DFT results

Calculations on the Co-Ni-Cu compound Co2NiCu2 (Imm2, no. 44) (+1% biaxial strain in the (010) plane) with PBEsol yield an a-axis length of 2.475 angstrom, a lattice constant b of 3.542 angstrom, a c-axis lattice parameter of 12.36 angstrom, a calculated density of 9.307 g cm⁻³, an average nearest-neighbour interatomic distance of 2.452 angstrom and a minimum first-shell coordination distance d_min of Cu of 2.449 angstrom.

With r2SCAN, we obtain for rutile SnO2 a Voigt–Reuss–Hill shear modulus of 98.18 GPa, a Hill Young's modulus E_H of 254.4 GPa, a c11 of 254.0 GPa, a c12 of 174.6 GPa and a c13 of 151.9 GPa. In experiments on it, the shear modulus is 101 GPa (single crystal, Voigt-Reuss-Hill average of ultrasonic elastic constants), the Young's modulus is 233 GPa, the C11 is 262 GPa (single crystal, ultrasonic pulse superposition), the C12 is 177 GPa (single crystal, ultrasonic pulse superposition) and the C13 is 155.5 GPa (single crystal).

Calculations on Cd5Zn2SSe6 (R3m) (+3% biaxial strain in the (10-10) plane) with PBEsol yield a volume per atom of 26.7 A^3/atom.

With r2SCAN, we obtain for Zn4S3Se (P3m1, no. 156) a c33 of 145.2 GPa, a c44 of 28.07 GPa, a Poisson's ratio (Voigt–Reuss–Hill average) of 0.304, a longitudinal acoustic velocity (polycrystalline average) of 5.173 km s⁻¹, a polycrystalline transverse sound velocity of 2.746 km s⁻¹ and a Θ_D (elastic) of 334.6 K.

With PBEsol, we obtain for GaAlAsSb (R3m, no. 160) (+2.4% biaxial strain in the (0001) plane) a lattice strain perpendicular to the (0001) planes of -1.253 %.

Calculations on a two-dimensional (2D) nanosheet of cadmium copper oxide CdCu3O4 with WC (remark: doubtful) yield an E_vac − E_F of 5.00 eV.

Calculations on the tantalum niobium tungsten carbide Ta2NbWC4 (P-6m2, no. 187) (-1% biaxial strain in the (0001) plane) with PBEsol yield an average DOS within approximately ±0.2 eV of the Fermi level of 0.631 states/eV per atom, an elastic strain energy of 5.099 meV per atom and a direction-averaged in-plane stress σ_ip (positive for tension) of -7.300 GPa.

Calculations on NiAs-type ScTe (P63/mmc, no. 194) (+2% biaxial strain in the (0001) plane) with PBEsol yield a lowest optical phonon frequency at Γ (imaginary shown as negative) of 119.5 cm-1.

With HSE06@PBE, we obtain for the magnesium zinc oxide MgZn5O6 (R3, no. 146) (at 2 GPa) a computed band gap of 2.92 eV.

Calculations on AlBN2 (P3m1, no. 156) (-2.4% biaxial strain in the (0001) plane) with PBEsol yield a lattice strain perpendicular to the (0001) planes of 0.836 %.

With PBEsol, we obtain for a two-dimensional (2D) nanosheet of GeTaVS6 (+6% uniaxial strain in its plane, at right angles to a shortest lattice vector, other dimensions held) a VBM depth below vacuum of 5.69 eV.

With Buckingham (force field), we obtain for the titanium oxide TiO2 (P3121, no. 152) (+3.6% biaxial strain in the (0001) plane) a volume per atom of 21.6 A^3/atom. When unstrained TiO2 (P42/mnm) is measured, the volume is 10.41 Å³/atom (diffraction).

Calculations on trigonal Se (P3221) (at 1 GPa) with PBE+D3(BJ) yield a computed band gap of 0.33 eV. Measurements on Se (hexagonal, P3121) at ambient pressure find a band gap of 1.74 eV (300 K).

Calculations on Ga4NAs3 (Cmmm, no. 65) (at 8 GPa) with LDA yield an average DOS within approximately ±0.2 eV of the Fermi level of 0.335 states/eV per atom.

With PET-OMat-S (machine-learned potential), we obtain for the gallium aluminum nitride GaAlN2 (P3m1, no. 156) (-2% biaxial strain in the (0001) plane) a lowest optical phonon frequency at Γ (imaginary shown as negative) of 179.5 cm-1.

With MACE-MPA-0 (machine-learned potential), we obtain for Ba2SrTi2SnO9 (Cmmm) (remark: without LO-TO splitting) a highest Γ-point phonon frequency of 738 cm-1.

Calculations on the zinc gallium aluminum oxide ZnGaAlO4 (R3m, no. 160) (+2.25% shear strain between [11-20] and [1-100]) with PET-OMat-S (machine-learned potential) yield an elastic strain energy of 0.841 meV per atom and a tangential stress of 1.085 GPa.

Calculations on the iridium silicide IrSi (P213, no. 198) with vdW-DF-C09 yield a volume per atom of 13.4 A^3/atom. In experiments on IrSi (Pnma), the volume is 13.99 Å³/atom (diffraction).

With MACE-MPA-0 (machine-learned potential), we obtain for Ti2CO (R-3m, no. 166) (remark: without LO-TO splitting) a highest Γ-point phonon frequency of 556 cm-1.

With PBEsol, we obtain for the yttrium iron cobalt boride Y2FeCo3B4 (C222, no. 21) (+2.4% uniaxial strain along [001]) an average DOS within approximately ±0.2 eV of the Fermi level of 0.400 states/eV per atom, an elastic strain energy of 6.732 meV per atom and a uniaxial stress (tension positive) of 7.941 GPa.

Calculations on Mg2GeSiN4 (Pc, no. 7) (at 10 GPa) with r2SCAN (remark: without LO-TO splitting) yield a highest Γ-point phonon frequency of 942 cm-1.

With PET-OMat-S (machine-learned potential), we obtain for LuGa3Te4 (I422) a volume per atom of 26.4 A^3/atom.

Calculations on PbFCl (P63/mmc, no. 194) (+1% uniaxial strain along [0001]) with HSE06 yield a computed direct gap E_g,dir of 4.629 eV. Experiment gives unstrained PbFCl (P4/nmm) a band gap of 5.2 eV (single crystal, reflection spectroscopy).

Calculations on SnSi5Ge6 (Cm, no. 8) (-1.2% uniaxial strain along [100]) with PBE (remark: doubtful: the gap is so narrow that the bands may be inverted) yield an electron effective mass of 0.11 m₀.

With rev-vdW-DF2, we obtain for NaCa2LaTi4O12 (P-42m) (+0.8% biaxial strain in the (100) plane) a reciprocal of the direction-averaged inverse hole effective mass of 1.865 m₀.

With PBEsol, we obtain for the scandium gallium aluminum oxide Sc2GaAlO6 (R3, no. 146) (+2.25% shear strain between [0001] and [1-100]) an average nearest-neighbour interatomic distance of 1.942 angstrom, a minimum first-shell coordination distance d_min of Ga of 1.942 angstrom and a distance from gallium to the furthest atom in its first coordination sphere of 2.108 angstrom.

With PBEsol, we obtain for beta-Ag3SI (remark: doubtful: it includes the strain energy of another functional's geometry) an energy per atom referenced to the R32 structure of 51.19 meV per atom.

With PBE, we obtain for the indium yttrium aluminum nitride InYAl2N4 (P-42m, no. 111) (+1.5% biaxial strain in the (110) plane) a lattice strain perpendicular to the (110) planes of -1.016 %.

With r2SCAN, we obtain for the Pd-Cu-Sn compound Pd3CuSn4 (P-3m1, no. 164) (remark: without LO-TO splitting) a highest Γ-point phonon frequency of 205 cm-1.

Calculations on MgSb2 (I4/mmm) with LDA yield a volume per atom of 24.1 A^3/atom.

Calculations on PbTaSbO6 (F-43m) with PBEsol (remark: doubtful) yield a reciprocal of the direction-averaged inverse hole effective mass of 1.604 m₀.

With PBEsol, we obtain for a two-dimensional (2D) nanosheet of silver fluoride AgF2 an average DOS within approximately ±0.4 eV of the Fermi level of 0.645 states/eV per atom.